DFT results

Compound; Space group; expt.; Method; Result
tetragonal hafnium zirconium arsenide (Hf5ZrAs8); I-4, no. 82; -; DFT-HSE06; calculated band gap 0.0 eV
zinc-blende AlAs; F-43m; volume 22.67 Å³/atom (diffraction); PET-OMat-S (machine-learned potential); volume 24 Å³ per atom